Calculated properties

| Crystal | Symmetry | System | Functional | Result | measured |
|---|---|---|---|---|---|
| monoclinic RhRb3ClF5 | No. 8 | - | HSE06 hybrid DFT | calculated smallest direct gap 4.308 eV | - |
| Nb4Mn3Fe | Pmmm | - | PET-OMat-S (machine-learned potential) | bulk modulus 193 GPa | - |
| Zr2HfS2Se4 | P3m1 | +1.5% biaxial strain in the (0001) plane | r2SCAN+rVV10 | median energy of the optical transitions 3.868 eV; energy relative to the unstrained cell 4.924 meV/atom; mean in-plane stress, positive in tension 2.154 GPa | - |
| cubic NpN2 | No. 225 | - | HSE06 hybrid DFT | net moment 0.33 μB per atom | - |
| tetragonal WCs3O8 | No. 121 | - | r2SCAN meta-GGA | density of states within about 0.4 eV of the Fermi level 0.387 states/eV per atom | - |
| orthorhombic Ti4CaSrO8 | No. 38 | - | DFT (PBEsol) | calculated band gap 0.00 eV | - |
| Hf3S2Te4 | P3m1 | - | rev-vdW-DF2 | density of states within about 0.2 eV of the Fermi level 0.240 states/eV per atom | - |
| monoclinic sodium octafluorotantalate | No. 15 | - | PET-OMat-S+D3(BJ) (machine-learned potential) | volume 12.5 Å³ per atom | volume 12.28 Å³/atom (153 K, diffraction) |
| Sn | P6/mmm | - | r2SCAN meta-GGA | volume 27.5 Å³ per atom | Sn (I41/amd): volume 27.05 Å³/atom (diffraction) |
| α-nickel(II) molybdate | - | (100) in-plane biaxial strain of +2.4%, no out-of-plane cell relaxation | HSE06 hybrid DFT | calculated band gap 4.24 eV | unstrained NiMoO4 (C2/m): optical gap 2.81 eV (powder, UV-Vis diffuse reflectance) |
| monoclinic Ni8RhW2 | No. 12 | - | MACE-MPA-0 (machine-learned potential) | lowest optical phonon at the zone centre (negative if imaginary) 99.59 cm⁻¹ | - |
| monoclinic AuPd3Hf4 | No. 6 | - | r2SCAN+D3(BJ)-ATM | volume 18.7 Å³ per atom | - |
| AuIn2 | Fm-3m | -0.75% uniaxial strain along [111] | WC | density of states within about 0.2 eV of the Fermi level 0.347 states/eV per atom; mean Fermi velocity 11.47 10⁵ m/s | - |
| monoclinic Te2PtS6 | No. 12 | - | rev-vdW-DF2 | calculated smallest direct gap 0.555 eV | - |
| ScTiTa2O8 | P2 | - | r2SCAN meta-GGA | mean distance from the Ti site to its 6 nearest neighbours 2.054 Å | - |
| IrCo2Ni | I4/mmm | - | vdW-DF-C09 | density of states within about 0.2 eV of the Fermi level 1.457 states/eV per atom; mean Fermi velocity 2.765 10⁵ m/s | - |
| tetragonal Hf3Sr4O10 | No. 139 | -1% isotropic strain within the (110) plane | r2SCAN meta-GGA | lattice constant a 4.094 Å; lattice constant c 28.81 Å; density 7.197 g/cm³; mean distance to the nearest neighbour 2.181 Å; shortest distance from Hf to its first shell of neighbours 2.039 Å; longest distance from Hf to its first shell of neighbours 2.061 Å | - |
| hexagonal V2CSb | No. 194 | - | rev-vdW-DF2 | density of states within about 0.2 eV of the Fermi level 1.042 states/eV per atom | - |
| tetragonal In4GeBi2Te | No. 121 | constrained to the In4GeSb2Te lattice | DFT (PBEsol) | elastic constant C44 20.08 GPa; Poisson's ratio (Hill average) 0.350; longitudinal speed of sound in a polycrystal 3.207 km/s; transverse speed of sound in a polycrystal 1.541 km/s; elastic Debye temperature 160.1 K | - |
| trigonal CuAl2 | No. 164 | - | DFT (PBEsol) | calculated band gap 0.00 eV | CuAl2 (CuAl2 type, I4/mcm): band gap 0 eV (a metal, no gap) |
| orthorhombic V2CrCN2 | No. 69 | -0.5% isotropic strain within the (001) plane | DFT (PBEsol) | density of states within about 0.4 eV of the Fermi level 0.746 states/eV per atom; largest spin moment on one atom 1.141 μB; energy relative to the unstrained cell 1.081 meV/atom; mean in-plane stress, positive in tension -3.756 GPa | - |
| hexagonal Nb4GeC3 | No. 194 | - | PET-OMAD-S (machine-learned potential) | bulk modulus 209 GPa | - |
| triclinic Al2ZnS2TeSe | No. 1 | constrained to the ZnGa2S2TeSe lattice | HSE06 hybrid DFT | calculated band gap 3.04 eV | - |
| monoclinic Sn3GaAg2Ca2 | No. 8 | at a pressure of 0.5 GPa | r2SCAN meta-GGA | density of states within about 0.2 eV of the Fermi level 0.374 states/eV per atom | - |